Calculated properties

Experimentally, CuSbS2 (Pnma) has a smallest direct gap of 1.41 eV (orthorhombic chalcostibite, powder, UV-VIS-NIR diffuse reflectance). At the HSE level, chalcostibite copper antimony disulphide shows a calculated minimum direct energy gap of 1.68 eV.